NbO2 in R3m by rVV10 -> volume 12.6 Å3/atom; vs experimental value: NbO2 (I41/a): volume 11.72 Å³/atom (diffraction)
HfZr2Cu in P4/mmm by r2SCAN (remark: without LO-TO splitting) -> top zone-centre optical mode 176 cm⁻¹
YFe2Si2 in I4/mmm by PBEsol -> electronic density of states near the Fermi level (within about 0.2 eV) 0.948 states/eV per atom, G_VRH 86.89 GPa, Young's modulus E in the Hill approximation 219.5 GPa, C11 264.1 GPa, C12 94.19 GPa, C13 111.1 GPa
TiPt2Se4Te2 in P-3m1, under uniaxial strain of -2% in the [11-20] direction by r2SCAN+D3(BJ) -> volume 22.8 Å3/atom
Mg5ZnO6 in P-3m1, +0.75% equibiaxial strain in (0001) by SCAN -> theoretical smallest valence-to-conduction band gap at the same k-point 4.168 eV
In4As3N in Pm-3m by PBEsol (remark: doubtful: the cell and its end members may not have kept one structure) -> energy of mixing ΔE_mix (reference states: InN and InAs, both in space group Fm-3m) 275.2 meV atom⁻¹
KTl2InF4 in Pm by PET-MAD-S 1.6 (machine-learned potential) -> maximum phonon frequency at Γ (simulation cell) 291.6 cm⁻¹
PtAgCu in I4mm by EAM (force field) (remark: doubtful: it relaxed to a cell whose proportions differ from the given one's by over 8%) -> volume 14.3 Å3/atom
Cr2Ir in Cmcm by PBEsol -> lowest optical phonon frequency at Γ (imaginary shown as negative) 104.8 cm⁻¹
In4GaP4Sb in R3m by HSE06 -> formation energy -0.27 eV per atom
SrCaMgAsP in Cmc2_1 by PBEsol -> CBM effective mass 0.32 m₀
chalcopyrite CuGaSe2 in I-42d by HISS -> theoretical bandgap energy 1.97 eV; vs experimental value: band gap 1.68 eV (chalcopyrite)
CuAu-I-type MnPt by r2SCAN+rVV10 -> electronic density of states near the Fermi level (within about 0.4 eV) 0.338 states/eV per atom, maximum local spin moment 4.021 μ_B; vs experimental value: ordered moment 4.3 μB (for Mn, atomically ordered)
ordered CGe0.4Si0.6 in R3m by r2SCAN -> electronic density of states near the Fermi level (within about 0.2 eV) 0.211 states/eV per atom
Cu2HgSiSe4 in I-42m, -1.5% equibiaxial strain in (001) by HSE06 -> theoretical smallest valence-to-conduction band gap at the same k-point 1.118 eV, E_strained − E_unstrained 2.485 meV atom⁻¹, average of the two in-plane principal stresses (tension taken as positive) -1.179 GPa
CaAgSI in R-3m by PET-OMat-S+D3(BJ) (machine-learned potential) -> volume 26.5 Å3/atom